Computed values

NbZr3Se6Te2 (P3m1) | r2SCAN+D3(BJ) | volume 26 Å³/atom
L12 FePt3 (Pm-3m), at 5 GPa | MVS (remark: not the ground state) | density of states within about 0.2 eV of the Fermi level 0.594 states/eV per atom | mean Fermi velocity 4.567 10⁵ m/s | spin polarisation near the Fermi level -55.07 % | largest spin moment on one atom 3.494 μB; vs measured: FePt3 (Pm-3m) at ambient pressure: ordered moment 3.3 μB (for Fe)
WPd2NiGe2 (P-4m2), at 3 GPa | LDA | density of states within about 0.2 eV of the Fermi level 0.989 states/eV per atom
Rh4Ni (R-3m) | PBEsol | elastic constant C13 147.7 GPa | elastic constant C33 522.3 GPa | elastic constant C44 138.7 GPa | largest spin moment on one atom 0.518 μB | Poisson's ratio (Hill average) 0.264 | longitudinal speed of sound in a polycrystal 6.358 km/s
Sc2FeAl4Si2 (I4/mmm) | revTPSS | density of states within about 0.2 eV of the Fermi level 0.443 states/eV per atom
C5H5NO3S (P21/c), at 6 GPa | rVV10 | volume 8 Å³/atom; vs measured: C5H5NO3S (P21/c) at ambient pressure: volume 10.26 Å³/atom (298 K, diffraction)
Ca3CoO (Pm-3m), spins up-up-down | HISS | net moment 0.0 μB/atom
Nb2Re2S5Te3 (P3m1) | BEEF-vdW | density of states within about 0.4 eV of the Fermi level 0.794 states/eV per atom
MnCo7 (Fm-3m), +2% biaxial strain in the (001) plane, other dimensions held | LAK | density of states within about 0.2 eV of the Fermi level 0.571 states/eV per atom | spin polarisation near the Fermi level -58.05 % | largest spin moment on one atom 3.366 μB
alpha-NiMoO4, +2.4% biaxial strain in the (100) plane | r²SCAN | net moment 0.3 μB/atom
PuO (R-3m) | HSE06 (remark: doubtful: the cells may be in different spin or electronic states, so their differences needn't come from the stated change) | largest spin moment on one atom 4.410 μB
GeAs2Te4 (R-3m), +1% uniaxial strain along [11-20] | r2SCAN+rVV10 | energy relative to the unstrained cell 0.668 meV/atom | uniaxial stress, positive in tension 0.775 GPa
MgCr2TaO6 (R3), on the lattice of MgV2TaO6 | PBEsol | net moment 0.5 μB/atom
PbHfSiO5 (C2/c), -0.75% biaxial strain in the (100) plane | r²SCAN | volume 13 Å³/atom
HfTaW2Si4C8 (Cm) | r²SCAN | density of states within about 0.4 eV of the Fermi level 0.297 states/eV per atom
ScMn2Al5 (I4/mmm) | PBEsol+SOC | density of states within about 0.4 eV of the Fermi level 0.457 states/eV per atom | largest spin moment on one atom 2.426 μB | largest orbital moment on one atom, in size 0.021 μB
TaTiV5Pd (Immm) | MS-B86bl (remark: doubtful: it includes the strain energy of another functional's geometry) | energy of formation 0.0 eV/atom
RhNi6Au (P4/mmm) | PET-OMat-S (machine-learned potential) | shear modulus (Hill average) 80.17 GPa | Young's modulus (Hill average) 210.9 GPa | elastic constant C11 259.9 GPa | elastic constant C12 157.0 GPa | elastic constant C13 156.0 GPa | elastic constant C33 255.5 GPa
C10H6Se2 (P-1), at 0.5 GPa | rVV10 | hole mass (harmonic mean over directions) 1.719 m_e
CsAgBr2 (P4/nmm) | r²SCAN | volume 36 Å³/atom; vs measured: CsAgBr2 (Cmcm): volume 33.86 Å³/atom (diffraction)
RbMnP (P4/nmm) | rev-vdW-DF2 (remark: doubtful: this method may have relaxed the cell to another structure than the given one) | volume 28 Å³/atom
Mg2Hg2S3Se (Cmm2), on the lattice of Mg2Cd2S3Se | B1WC | computed band gap 1.9 eV
Ta5Pd (C2/m) | PBEsol | volume 17 Å³/atom
CO2 (Pbcn), at 3 GPa | PET-MAD-S 1.6+D3(BJ) (machine-learned potential) | volume 12 Å³/atom; vs measured: CO2 (Pa-3) at ambient pressure: volume 14.82 Å³/atom (150 K, diffraction)
spinel ZnGa2O4, -0.8% uniaxial strain along [001] | PBEsol (remark: doubtful) | hole mass (harmonic mean over directions) 1.623 m_e
epsilon1-Cu3Ge, +1% biaxial strain in the (001) plane | LDA | density of states within about 0.2 eV of the Fermi level 0.261 states/eV per atom
ZrTi4Se10 (P-3m1), at 4 GPa | r2SCAN+D3(BJ) | change in volume -8.477 %
La2CuN3 (Immm) | HSE06 | net moment 0.1 μB/atom
Ba2Zr2N5 (P4/mmm) | PBEsol | bulk modulus 110 GPa
Cu2AuSn (P4/mmm) | rVV10 | density of states within about 0.2 eV of the Fermi level 0.305 states/eV per atom | mean Fermi velocity 10.45 10⁵ m/s
Hf2V3N5 (P-6m2) | SevenNet-l3i5 (machine-learned potential) | lowest optical phonon at the zone centre (negative if imaginary) 56.81 cm⁻¹
Cd3MnS3Se (P4/mmm) | PET-OMat-S (machine-learned potential) (remark: not the ground state) | elastic constant C44 32.18 GPa | Poisson's ratio (Hill average) 0.295 | longitudinal speed of sound in a polycrystal 4.531 km/s | transverse speed of sound in a polycrystal 2.444 km/s | elastic Debye temperature 295.4 K